DFT results

* BAsH5Br [No. 36]: rev-vdW-DF2 absorption edge at α = 10 μm⁻¹ 4.780 eV, reflectance at 589 nm 9.875 %, RI at 589 nm 1.917, extinction coefficient at 589 nm 0.000, RI at 193 nm 2.580, extinction coefficient at 193 nm 0.881
* tetragonal BiOBr [No. 129], under biaxial strain of -4.5% in the (001) plane: DFT-LDA absorption edge at α = 10 μm⁻¹ 3.596 eV, reflectance at 589 nm 22.96 %, RI at 589 nm 2.840, extinction coefficient at 589 nm 0.000, RI at 193 nm 1.804, extinction coefficient at 193 nm 2.180; vs measured: BiOBr (layered BiOBr, P4/nmm): refractive index 2.2 (nanostructure, at 1550 nm, in the basal plane, spectral ellipsometry)
* As4Se2S3 [No. 15]: DFT-LDA absorption edge at α = 10 μm⁻¹ 1.440 eV, reflectance at 589 nm 38.78 %, RI at 589 nm 3.763, RI at 193 nm 1.785, extinction coefficient at 193 nm 1.760
* FrKGaAgCl6 [No. 216]: r2SCAN meta-GGA absorption edge at α = 10 μm⁻¹ 3.537 eV, reflectance at 589 nm 11.40 %, RI at 589 nm 2.018, extinction coefficient at 589 nm 0.038, RI at 193 nm 2.013, extinction coefficient at 193 nm 0.388
* Ti2Cl3Br3 [No. 38], under biaxial strain of +3% in the (010) plane: rev-vdW-DF2 absorption edge at α = 10 μm⁻¹ 1.019 eV, reflectance at 589 nm 15.88 %, RI at 589 nm 2.282, extinction coefficient at 589 nm 0.282, RI at 193 nm 1.610, extinction coefficient at 193 nm 1.047
* GaAl4N2P3 [No. 119]: r²SCAN+D4 absorption edge at α = 10 μm⁻¹ 3.346 eV, reflectance at 589 nm 24.46 %, RI at 589 nm 2.944, extinction coefficient at 589 nm 0.183, RI at 193 nm 2.261, extinction coefficient at 193 nm 2.428
* MgLiCuSiSTe3 [P1]: r²SCANh absorption edge at α = 10 μm⁻¹ 2.805 eV, reflectance at 589 nm 22.84 %, RI at 589 nm 2.831, extinction coefficient at 589 nm 0.002, RI at 193 nm 2.328, extinction coefficient at 193 nm 1.869
* CuGaO2 [Pna21], -2.4% uniaxial strain along [001]: DFT (PBEsol) absorption edge at α = 10 μm⁻¹ 1.949 eV, reflectance at 589 nm 19.68 %, RI at 589 nm 2.433, extinction coefficient at 589 nm 0.576, RI at 193 nm 1.862, extinction coefficient at 193 nm 0.820
* BaZrO3 [I4/mcm]: DD-r²SCANH absorption edge at α = 10 μm⁻¹ 6.096 eV, reflectance at 589 nm 12.24 %, RI at 589 nm 2.077, extinction coefficient at 589 nm 0.000, RI at 193 nm 2.723, extinction coefficient at 193 nm 0.261
* double perovskite Sr2AlTaO6 [Fm-3m], +1% biaxial strain in the (110) plane: r2SCAN meta-GGA absorption edge at α = 10 μm⁻¹ 4.832 eV, reflectance at 589 nm 12.64 %, RI at 589 nm 2.104, extinction coefficient at 589 nm 0.000, RI at 193 nm 1.656, extinction coefficient at 193 nm 0.765
* iron copper bismuth oxide FeCuBi2O6 [No. 146]: DFT (PBEsol) (remark: not the ground state) absorption edge at α = 10 μm⁻¹ 0.445 eV, reflectance at 589 nm 32.63 %, RI at 589 nm 2.449, extinction coefficient at 589 nm 1.627, RI at 193 nm 1.901, extinction coefficient at 193 nm 1.984
* silver niobium tungsten oxide AgNbWO6 [No. 113]: DFT (PBEsol) absorption edge at α = 10 μm⁻¹ 2.631 eV, reflectance at 589 nm 26.18 %, RI at 589 nm 3.093, extinction coefficient at 589 nm 0.082, RI at 193 nm 1.601, extinction coefficient at 193 nm 1.000